Calculated properties

| Crystal | Symmetry | Case | lab value | Method | Bulk modulus [GPa] |
|---|---|---|---|---|---|
| B20 NiSi | P213 | - | bulk modulus = 161 GPa (powder, diamond anvil cell XRD at room temperature) | r2SCAN | 204 |
| orthorhombic ZnMg3O4 | Cmmm, #65 | - | - | PBEsol | 164 |
| orthorhombic Pb2Cd2AgAu | F222, #22 | - | - | AM05 | 68 |
| tetragonal Cd2SeTe | P-4m2, #115 | - | - | LDA | 54 |
| monoclinic Ag2Co2MnMg | P21/m, #11 | - | - | SevenNet-l3i5 (machine-learned potential) | 104 |
| orthorhombic Sn3Zr2O10 | Cmmm, #65 | - | - | MACE-MPA-0 (machine-learned potential) | 180 |
| cubic Zr3Ce | Pm-3m, #221 | - | - | MACE-MPA-0 (machine-learned potential) | 71 |
| hexagonal YMg | P-6m2, #187 | - | YMg (Pm-3m): bulk modulus = 42 GPa (Voigt average from measured stiffnesses) | MEAM (force field) | 39 |
| trigonal MgPb2S2Se | P3m1, #156 | - | - | PET-OMAD-S (machine-learned potential) | 56 |
| trigonal Al2GaIn3N6 | P3m1, #156 | - | - | PET-OMAD-S (machine-learned potential) | 156 |
| trigonal Al3PAs2 | P3m1, #156 | - | - | PET-OMat-S (machine-learned potential) | 72 |
| orthorhombic Ni6MoZr | Pmm2, #25 | - | - | SevenNet-l3i5 (machine-learned potential) | 188 |
| WSeO6 | P4/mmm | - | - | MACE-MPA-0 (machine-learned potential) | 128 |
| Bh CoPt | P-6m2 | - | - | EAM (force field) | 242 |
| monoclinic GePb3 | P2/m, #10 | - | - | LDA | 49 |
| orthorhombic NiIr2Si6 | Immm, #71 | - | - | MACE-MPA-0 (machine-learned potential) | 175 |
| Ge3Sb4 | P31c | - | - | SevenNet-l3i5 (machine-learned potential) | 22 |
| Ni | - | - | bulk modulus = 183 GPa (polycrystal, 293 K) | PET-OMat-S (machine-learned potential) | 207 |
| trigonal SiSSe | P3m1, #156 | lattice parameters set to GeSSe values | - | PET-OMat-S+D3(BJ) (machine-learned potential) | 17 |
| tetragonal Zn2SeTe | P-4m2, #115 | - | - | PBE | 51 |
| trigonal InBPSb | P3m1, #156 | - | - | PBE | 70 |
| orthorhombic Ge3SSe2 | Immm, #71 | - | - | PBEsol | 70 |
| cubic PdTiSi | F-43m, #216 | - | - | PBE | 152 |
| tetragonal CoFeTaSc | P4mm, #99 | - | - | PET-OMat-S (machine-learned potential) | 143 |
| trigonal ZnCd2MgO4 | P3m1, #156 | - | - | PBEsol | 112 |
| monoclinic Ga4InP3Sb2 | Cm, #8 | - | - | SevenNet-0 (machine-learned potential) | 52 |
| trigonal InAuBaAs2 | P3m1, #156 | - | - | MACE-MPA-0 (machine-learned potential) | 42 |
| tetragonal NbHfCN | P4/mmm, #123 | - | - | PBE | 285 |
| hexagonal Ni10ZrSr | P6/mmm, #191 | - | - | PET-OMat-S (machine-learned potential) | 146 |
| cubic Ge5C3 | P-43m, #215 | lattice parameters set to Si5C3 values | - | PET-OMat-S (machine-learned potential) | 228 |
| cubic PbCsBr3 | Pm-3m, #221 | - | PbCsBr3 (orthorhombic perovskite, Pnma): bulk modulus = 17.5 GPa (300 K, high-pressure synchrotron powder XRD) | PET-OMat-S (machine-learned potential) | 18 |
| Ni8GeSi7 | Pm | - | - | SevenNet-0 (machine-learned potential) | 161 |